Calculated properties

SevenNet-l3i5 (machine-learned potential) predicts that CuIrV₂Sc₂ (P4/mmm, no. 123) has a lowest optical phonon frequency at Γ (imaginary shown as negative) of 67.42 cm⁻¹.

PBEsol+D3 gives Zn₃MgS₂Se₂ (P3m1, no. 156) a lowest optical phonon frequency at Γ (imaginary shown as negative) of 36.78 cm⁻¹.

GGA-PBE gives MoNb (P4/mmm) a lowest optical phonon frequency at Γ (imaginary shown as negative) of 109.8 cm⁻¹.

PET-OMAD-S (machine-learned potential) predicts that rock-salt titanium mononitride (-1% axial strain in the [110] direction) has a lowest optical phonon frequency at Γ (imaginary shown as negative) of 531.8 cm⁻¹.

GGA-PBEsol gives AlGaPAs (Pmm2, no. 25) a lowest optical phonon frequency at Γ (imaginary shown as negative) of 93.90 cm⁻¹, an average high-frequency dielectric constant of 10.41 and a static refractive index n(0) averaged over directions of 3.227.

PET-OMAD-S (machine-learned potential) gives Cd₃PAs (Cmme, no. 67) a lowest optical phonon frequency at Γ (imaginary shown as negative) of -57.86 cm⁻¹.

MACE-MPA-0 (machine-learned potential) gives GaScN₂ (R3m, no. 160) a lowest optical phonon frequency at Γ (imaginary shown as negative) of 97.71 cm⁻¹.

PET-OMat-S (machine-learned potential) predicts that a sheet of CdBr2 has a lowest optical phonon frequency at Γ (imaginary shown as negative) of 68.90 cm⁻¹.

GGA-PBEsol gives Sr₆GeN₂S (P4/mmm, no. 123) a lowest optical phonon frequency at Γ (imaginary shown as negative) of -76.67 cm⁻¹.

GFN1-xTB (tight binding) gives wurtzite indium(III) nitride a lowest optical phonon frequency at Γ (imaginary shown as negative) of 67.86 cm⁻¹.

PET-OMat-S (machine-learned potential) gives scandium tantalate (I4₁md, no. 109) a lowest optical phonon frequency at Γ (imaginary shown as negative) of 89.84 cm⁻¹.

r²SCAN predicts that PtK₂C₂ (P-3m1, no. 164) has a lowest optical phonon frequency at Γ (imaginary shown as negative) of 56.89 cm⁻¹.

SevenNet-0 (machine-learned potential) predicts that Ga₂Ni₂LuC (I4/mmm, no. 139) has a lowest optical phonon frequency at Γ (imaginary shown as negative) of 67.79 cm⁻¹.

SevenNet-l3i5 (machine-learned potential) gives HfAl₂PbO₆ (P-3m1, no. 164) a lowest optical phonon frequency at Γ (imaginary shown as negative) of 48.06 cm⁻¹.

In the lab, CaB2SnO6 (R-3) shows a refractive index of 1.66 (at 589 nm, along c, mineral optical data) and a size of the birefringence of 0.118 (nordenskioldine). GGA-PBE predicts that CaB2SnO6 (R-3) has a lowest optical phonon frequency at Γ (imaginary shown as negative) of 164.4 cm⁻¹, an average high-frequency dielectric constant of 3.295, a static refractive index n(0) averaged over directions of 1.815 and an optical birefringence (extraordinary minus ordinary) of -0.153.

SevenNet-l3i5 (machine-learned potential) predicts that TiCdH₃F₃ (Pmmm, no. 47) (remark: doubtful: it relaxed to a cell whose proportions differ from the given one's by over 8%) has a lowest optical phonon frequency at Γ (imaginary shown as negative) of -916.4 cm⁻¹.

Measurements on ZrO2 (baddeleyite, P21/c) at ambient pressure find a size of the birefringence of 0.07 (greatest minus least index). Measurements on ZrO2 (tetragonal, P42/nmc) find a refractive index of 2.05 (film, visible region, approximate). Measurements on ZrO2 (tetragonal, P42/nmc) at ambient pressure find an electronic permittivity of 4.9 (orientation average). GGA-PBEsol gives tetragonal zirconium dioxide (external pressure of 7.5 GPa) a lowest optical phonon frequency at Γ (imaginary shown as negative) of 148.7 cm⁻¹, an average high-frequency dielectric constant of 5.639, a static refractive index n(0) averaged over directions of 2.375 and an optical birefringence (extraordinary minus ordinary) of -0.096.

PET-MAD-S 1.6 (machine-learned potential) predicts that Bi₃Al₂Ga (P3m1, no. 156) has a lowest optical phonon frequency at Γ (imaginary shown as negative) of 31.83 cm⁻¹.

PBE+D3(BJ) predicts that a freestanding sheet of tin(IV) sulfide (+1.5% equibiaxial in-plane strain) has a lowest optical phonon frequency at Γ (imaginary shown as negative) of 192.2 cm⁻¹.

PET-MAD-S 1.6 (machine-learned potential) gives WMoReS₉ (P3m1, no. 156) a lowest optical phonon frequency at Γ (imaginary shown as negative) of -63.61 cm⁻¹.

GGA-PBEsol predicts that TlAlSSe (R3m) (+0.75% biaxial strain in the (0001) plane) has a lowest optical phonon frequency at Γ (imaginary shown as negative) of 44.93 cm⁻¹.

PET-OMat-S (machine-learned potential) gives MgTi2P2Cl2 (Cm) a lowest optical phonon frequency at Γ (imaginary shown as negative) of 89.41 cm⁻¹.

MACE-MPA-0 (machine-learned potential) gives RuZrSr₂O₆ (C2/m, no. 12) a lowest optical phonon frequency at Γ (imaginary shown as negative) of 60.38 cm⁻¹.

PET-OMat-S (machine-learned potential) predicts that AgNd₂LiAs₄ (P-4m2, no. 115) has a lowest optical phonon frequency at Γ (imaginary shown as negative) of -110.5 cm⁻¹.

GFN1-xTB (tight binding) predicts that Nb₂ZrSnS₈ (P3m1, no. 156) (remark: doubtful: it relaxed to a cell whose proportions differ from the given one's by over 8%) has a lowest optical phonon frequency at Γ (imaginary shown as negative) of -112.6 cm⁻¹.

GGA-PBE gives a freestanding sheet of tantalum(IV) sulfide a lowest optical phonon frequency at Γ (imaginary shown as negative) of 213.9 cm⁻¹.

r2SCAN+rVV10 gives HfSiS (P4/nmm) a lowest optical phonon frequency at Γ (imaginary shown as negative) of 104.5 cm⁻¹.

GGA-PBE gives PbSn4S5 (I4/mmm) a lowest optical phonon frequency at Γ (imaginary shown as negative) of -61.31 cm⁻¹.

LDA predicts that BiCaLi (F-43m, no. 216) has a lowest optical phonon frequency at Γ (imaginary shown as negative) of 176.8 cm⁻¹.

GFN1-xTB (tight binding) gives Ga₆P₄SbAs (Cm, no. 8) (using the In₆P₄SbAs cell parameters) a lowest optical phonon frequency at Γ (imaginary shown as negative) of 62.64 cm⁻¹.

SevenNet-l3i5 (machine-learned potential) predicts that SnNbPb₂O₆ (P4/mmm, no. 123) has a lowest optical phonon frequency at Γ (imaginary shown as negative) of -67.03 cm⁻¹.

SevenNet-l3i5 (machine-learned potential) predicts that cubic LAO (Pm-3m, no. 221) (-3% axial strain in the [111] direction) has a lowest optical phonon frequency at Γ (imaginary shown as negative) of 119.1 cm⁻¹.